Calculated properties

When rhombohedral LaKS$_2$ (No. 166) (+3% [1-100] uniaxial strain) is calculated with DD-RSH-CAM+SOC, the calculated lowest direct bandgap is 4.508 eV.

When rhombohedral MoLi$_2$NaF$_6$ (No. 148) (+1.5% [0001] uniaxial strain) is calculated with LC-ωPBE, the magnetic moment per atom is 0.3 μB/atom.

We ran r²SCAN on Li5Br4F (R-3m) and found that its calculated band-gap energy is 5.2 eV.

When orthorhombic SnV$_2$Zr$_2$Ge (No. 74) is calculated with HSE06, the calculated band-gap energy is 0.0 eV.

We ran PBEsol on LiGeP (R3m) (remark: without LO-TO splitting) and found that its highest phonon wavenumber at q = 0 (without LO–TO splitting) is 367 cm-1.

We ran SCAN on NaRuF6 (P312) and found that its maximum spin magnetic moment on a single atom is 2.184 μB.

We ran HSE06 on orthorhombic Y$_2$Ga$_2$BN$_5$ (No. 44) and found that its calculated band-gap energy is 2.0 eV.

When tetragonal Al$_2$CuMn (No. 123) is calculated with LDA, the cell volume per atom is 12 Å³/atom.

We ran LDA on orthorhombic SnAuSb (No. 31) and found that its cell volume per atom is 25 Å³/atom.

We ran HSE06 on cubic Ba$_4$As (No. 221) and found that its formation energy per atom is -0.6 eV/atom.

When NaLi3Br4 (Pm-3m) is calculated with LDA, the formation energy per atom is -1.8 eV/atom.

When IrO2 (P42/mnm) (-1% uniaxial strain along [100]) is calculated with LDA, the cell volume per atom is 10 Å³/atom. Experimentally, unstrained IrO2 (P42/mnm) has a volume of 10.68 Å³/atom (diffraction).

We ran HSE06+D3(BJ) on monoclinic C$_2$F$_6$S (No. 11) (external pressure of 1 GPa) and found that its calculated band-gap energy is 6.8 eV.

We ran BEEF-vdW on monoclinic Tl$_2$YLaTe$_2$S$_2$ (No. 10) and found that its directionally averaged hole effective mass (harmonic mean) is 0.305 m₀.

When tetragonal Li$_2$Cs$_2$SSe (No. 99) is calculated with CAM-B3LYP, the calculated lowest direct bandgap is 6.212 eV.

When Li3YSb2 (P-3m1) is calculated with HSE06, the calculated band-gap energy is 0.2 eV.

When NaGaPH (P3m1) is calculated with PET-MAD-S 1.6 (machine-learned potential), the isotropic shear modulus μ (Hill approximation) is 29.00 GPa, the Young's modulus (Voigt–Reuss–Hill average) is 70.40 GPa, the C$_{11}$ is 122.0 GPa, the C$_{12}$ is 32.05 GPa, the C$_{13}$ is 15.10 GPa and the C$_{33}$ is 46.27 GPa.

When monoclinic Zr$_2$HfMg$_3$N$_6$ (No. 12) is calculated with PBEsol, the bulk modulus B$_0$ is 189 GPa.

When BaLaPt2Bi2 (P-3m1) (on the lattice of BaLaNi2Bi2) is calculated with HSE06, the mean density of states in a window of roughly ±0.2 eV centred on E$_F$ is 0.251 states/eV per atom.

When orthorhombic Cr$_2$MnMo$_3$V$_6$ (No. 65) is calculated with vdW-DF2, the mean density of states in a window of roughly ±0.4 eV centred on E$_F$ is 0.891 states/eV per atom and the mixing energy relative to V$_2$MoCr and V$_2$MoMn in the P4/mmm structure is -5.074 meV/atom.

We ran SevenNet-l3i5 (machine-learned potential) on rhombohedral NaClF$_2$ (No. 166) and found that its formation energy per atom is -1.6 eV/atom.

We ran HSE06 on tetragonal HgBeSi$_2$P$_4$ (No. 82) and found that its calculated lowest direct bandgap is 2.149 eV and its directionally averaged hole effective mass (harmonic mean) is 0.294 m₀.

We ran PBEsol on tetragonal ZrHf$_2$C$_3$ (No. 139) and found that its mean density of states in a window of roughly ±0.2 eV centred on E$_F$ is 0.141 states/eV per atom, its polarization-averaged intraband plasma energy is 3.190 eV, its ab-plane unscreened plasma frequency is 3.192 eV, its Drude ħω_p (c-axis component) is 3.184 eV, its orientationally averaged ρλ figure of merit is 31.88 10⁻¹⁶ Ω m² and its basal-plane ρλ is 32.22 10⁻¹⁶ Ω m².

We ran r²SCAN on orthorhombic ZnNiLa$_2$ (No. 38) (external pressure of 3 GPa) (remark: without LO-TO splitting) and found that its highest phonon wavenumber at q = 0 (without LO–TO splitting) is 183 cm-1.

We ran HLE16 on B3P2Sb (Imm2) (+3.6% uniaxial strain along [100], other dimensions held) and found that its calculated band-gap energy is 1.1 eV.

We ran r²SCAN on orthorhombic PdIrO$_4$ (No. 65) ((001) in-plane biaxial strain of +0.75%) and found that its cell volume per atom is 11 Å³/atom.

We ran WC on hexagonal SnAuSc (No. 186) and found that its mean density of states in a window of roughly ±0.2 eV centred on E$_F$ is 0.248 states/eV per atom.

We ran PBEsol on monoclinic MgLi$_2$GeSe$_2$S$_2$ (No. 5) and found that its average electronic part of the relative permittivity is 5.021 and its isotropically averaged refractive index n(λ → ∞) is 2.241.

We ran r²SCAN on orthorhombic Mg$_2$NaCsSbAs (No. 44) and found that its cell volume per atom is 32 Å³/atom.

When Y6AlGaN2 (Fm-3m) (+4.5% shear strain between [110] and [001]) is calculated with r2SCAN+SOC, the mean density of states in a window of roughly ±0.2 eV centred on E$_F$ is 0.383 states/eV per atom, the strain energy per atom is 9.252 meV/atom and the shearing stress (τ) is 3.059 GPa.

We ran r2SCAN+SOC on rhombohedral Ag$_6$TeSe$_6$ (No. 166) and found that its cell volume per atom is 24 Å³/atom.

When tetragonal Al$_2$Ni$_4$TiSc (No. 123) (lattice fixed to that of ScTiCu$_4$Al$_2$) is calculated with PBEsol, the mean density of states in a window of roughly ±0.2 eV centred on E$_F$ is 0.699 states/eV per atom.